DFT results

SevenNet-0 (machine-learned potential) gives BiSn₂TeSe₃ (space group #5) (remark: without LO-TO splitting) a highest zone-center phonon frequency of 143 cm⁻¹. PBEsol gives Y3ScO6 (space group R-3) (+1.5% biaxial strain in the (10-10) plane) (remark: doubtful) a hole mass (harmonic mean over directions) of 1.562 m_e. PBEsol+SOC predicts that MnZnSi (space group #129) (remark: not the ground state) has a net magnetic moment of 0.58 μB per atom. r2SCAN+SOC gives In₂Nb₃Hf (space group #1) (ε_biax = -3% in the (001) plane) a theoretical band gap of 0.00 eV. r2SCAN predicts that CuAg₂FrS₂ (space group #12) has a bulk modulus of 12 GPa. r2SCAN+D3(BJ) gives β-KrF2 (space group P42/mnm) a formation energy of -0.07 eV per atom. Measurements on KrF2 (solid) find a formation enthalpy of 20 kJ/mol, or 0.0691 eV/atom (298 K). MACE-MPA-0 (machine-learned potential) predicts that Ta2Rh2GaAl (space group P-6m2) has a lowest optical phonon at the zone centre (negative if imaginary) of -46.84 cm⁻¹. PET-OMat-S (machine-learned potential) predicts that Cd₄CuPd₅ (space group #123) has a shear modulus (Hill average) of 40.26 GPa, a Young's modulus (Hill average) of 108.3 GPa, an elastic constant C11 of 152.8 GPa, an elastic constant C12 of 86.22 GPa, an elastic constant C13 of 107.3 GPa and an elastic constant C33 of 139.9 GPa. r2SCAN predicts that GaAsS4 (space group I-4) (on the lattice of InAsS4) has a theoretical band gap of 2.32 eV. HLE17 predicts that 2H-WTe₂ (uniaxial strain ε = +1.5% along [112̄0]) (remark: doubtful) has an onset of strong absorption (10 per μm) of 1.206 eV. r2SCAN+D3(BJ) predicts that C10H8Br2Cl2N2Pd (space group P-1) (at 1 GPa) (remark: without LO-TO splitting) has a highest zone-center phonon frequency of 3227 cm⁻¹. PET-OMat-S (machine-learned potential) predicts that TaTiVO₆ (space group #102) (remark: without LO-TO splitting) has a highest zone-center phonon frequency of 801 cm⁻¹. AM05 predicts that AlCrAc₂O₆ (space group #123) (remark: not the ground state) has a mean electron effective mass of 0.66 electron masses. AM05 gives thoreaulite (SnTa₂O₆) (ε_biax = -3% in the (010) plane) a theoretical smallest direct gap of 2.078 eV. HSE06 predicts that LaPdCuZn (space group R3m) (-0.5% biaxial strain in the (0001) plane) has a theoretical band gap of 0.00 eV. r2SCAN predicts that TlLaSe₂ (space group #166) has a formation energy of -1.68 eV per atom. HSE06 gives Sc₂Se₃ (space group #70) (uniaxial strain ε = -1.5% along [001]) a theoretical smallest direct gap of 1.384 eV. Measurements on unstrained Sc2Se3 (Fddd) find a band gap of 2.13 eV. PET-OMat-S+D3(BJ) (machine-learned potential) predicts that In₂Sc₂SeS₅ (space group #8) has a formation energy of -1.27 eV per atom. HSE12s gives NbW5 (space group C2/m) a volume of 16.0 Å³ per atom. PBEsol predicts that Al₃Cu₂NiHfSc₂ (space group #38) (ε_biax = +3.6% in the (001) plane) has a volume of 16.5 Å³ per atom. PBEsol predicts that Mo₂TiSi₃Ge₃ (space group #5) (uniaxial strain ε = +2.4% along [010]) has a density of states within about 0.2 eV of the Fermi level of 0.394 states/eV per atom, an energy relative to the unstrained cell of 7.371 meV/atom and a uniaxial stress, positive in tension of 6.641 GPa. r2SCAN+rVV10 predicts that ReMoS₄ (space group #187) (at 1.5 gigapascals) has a density of states within about 0.2 eV of the Fermi level of 0.424 states/eV per atom, a spin polarisation near the Fermi level of 52.00 % and a largest spin moment on one atom of 0.723 μB. LDA gives CoIrSi (space group #129) a volume of 11.9 Å³ per atom. PET-MAD-S 1.6 (machine-learned potential) predicts that YCu4Al2 (space group I4/mmm) has a shear modulus (Hill average) of 60.24 GPa, a Young's modulus (Hill average) of 152.6 GPa, an elastic constant C11 of 208.6 GPa, an elastic constant C12 of 82.63 GPa, an elastic constant C13 of 39.23 GPa and an elastic constant C33 of 240.0 GPa. PBEsol predicts that thortveitite-type Mg₂As₂O₇ (ε = +2% along [010], all other strain components zero) has an onset of strong absorption (10 per μm) of 4.391 eV, a reflectance at 589 nm of 9.825 %, a refractive index at 589 nm of 1.913, an extinction coefficient at 589 nm of 0.000, a refractive index at 193 nm of 1.980 and an extinction coefficient at 193 nm of 0.443. r2SCAN+D3(BJ) gives Sc₂H₂ClBr₃ (space group #156) a formation energy of -1.73 eV per atom. CAM-B3LYP predicts that Sc₄P₂SbAsO₁₆ (space group #71) (uniaxial strain ε = +2.4% along [010]) has a theoretical smallest direct gap of 6.030 eV and a median energy of the optical transitions of 14.33 eV. LDA gives CrP2 (space group P-6m2) a bulk modulus of 156 GPa. HSE06 predicts that Bi₂NaLiTe₄ (space group #74) (ordering with Imma symmetry, 46% of pairs unlike) has a theoretical band gap of 1.74 eV. r2SCAN gives Nb₂CuO₆ (space group #136) a volume of 11.4 Å³ per atom. Experiment gives Nb2CuO6 (Pbcn) a volume of 11.26 Å³/atom (diffraction). r2SCAN predicts that Ti3Pt2NiSi3 (space group Cm) (remark: doubtful) has a hole mass (harmonic mean over directions) of 0.914 m_e. HSE06 predicts that RhTi₂ (space group #139) (uniaxial strain ε = -1.5% along [001]) has a density of states within about 0.2 eV of the Fermi level of 0.312 states/eV per atom, a mean Fermi velocity of 5.605 10⁵ m/s, an energy relative to the unstrained cell of 2.377 meV/atom and a uniaxial stress, positive in tension of -3.323 GPa.